First-principles data

We ran SevenNet-l3i5 (machine-learned potential) on GdZnPb [P63/mmc] (remark: doubtful: it relaxed to a cell whose proportions differ from the given one's by over 8%; without LO-TO splitting) and found that its ω<sub>max</sub>(Γ) is 161 1/cm.
When monoclinic Zn<sub>3</sub>CdSn<sub>2</sub>O<sub>8</sub> [Pm, monoclinic] (-2.4% uniaxial strain along [001]) is calculated with PET-OMAD-S+D3(BJ) (machine-learned potential), the volume per atom is 11.6 A^3/atom.
We ran LDA on orthorhombic K<sub>2</sub>PtSeS [Pmmm, orthorhombic] (-2.4% biaxial strain in the (001) plane, other dimensions held) and found that its lowest zone-center optical phonon frequency (negative if imaginary) is 40.71 1/cm.
We ran PBE on rhombohedral ZnSiN<sub>2</sub> [R3m, rhombohedral] (-1% biaxial strain in the (0001) plane) and found that its volume per atom is 10.6 A^3/atom.
We ran GFN1-xTB (tight binding) on GaAlP2 [Pmn21] (-1.5% biaxial strain in the (001) plane) and found that its energy difference ΔE with respect to the unstrained lattice is 3.319 meV atom⁻¹ and its mean in-plane stress (negative in compression) is -1.653 GPa.
When monoclinic Si<sub>6</sub>GeSn<sub>5</sub> [Cm, monoclinic] (+6.75% shear strain between [010] and [001]) is calculated with PBE+D3(BJ), the energy difference ΔE with respect to the unstrained lattice is 8.040 meV atom⁻¹ and the tangential stress is 1.385 GPa.
We ran PBEsol on HfMoN2 [P-3m1] and found that its volume per atom is 10.7 A^3/atom.
We ran PBEsol on trigonal RuNi<sub>2</sub>Si<sub>6</sub> [P-3m1, trigonal] and found that its formation energy is -0.43 eV atom⁻¹.
When monoclinic ZnSnO<sub>3</sub> [C2/m, monoclinic] (+1.5% uniaxial strain along [001]) is calculated with rigid-ion Morse (force field), the volume per atom is 12.2 A^3/atom.
We ran PBE on a free-standing 2D crystal of Bi<sub>2</sub>Te<sub>2</sub>Se and found that its electron affinity χ is 4.60 eV.
When cubic ordered Sn<sub>0.375</sub>Si<sub>0.625</sub> [P-43m, cubic] is calculated with GW (G0W0 from PBE), the theoretical band gap is 0.85 eV.
When cubic Sr<sub>2</sub>CaMoO<sub>6</sub> [Fm-3m, cubic] is calculated with PBEsol, the theoretical band gap is 2.08 eV. As measured, Sr2CaMoO6 (P21/c) has a band gap of 2.7 eV (powder, diffuse reflectance).
When Mg2SSe [P-4m2] (-1.6% uniaxial strain along [001]) is calculated with PBE0, the theoretical smallest direct gap is 4.549 eV.
We ran PBE on RbC8 [P6/mmm] (-2% biaxial strain in the (0001) plane) and found that its DOS near E<sub>F</sub> (about ±0.2 eV) is 0.227 states/eV per atom and its mean in-plane stress (negative in compression) is -13.24 GPa.
We ran revTPSS on trigonal Sr<sub>3</sub>Zr<sub>2</sub>HfO<sub>9</sub> [P-3m1, trigonal] and found that its CBM effective mass is 0.50 m0.
When rhombohedral GaAlO<sub>3</sub> [R3, rhombohedral] (+1.5% biaxial strain in the (0001) plane) is calculated with PBE, the a is 5.070 Å, the unit cell dimension c is 13.55 Å, the D<sub>calc</sub> is 4.780 g/cc, the mean NN distance is 1.916 Å, the min. O–1NN distance is 1.884 Å and the longest O bond length in the first coordination shell is 2.225 Å.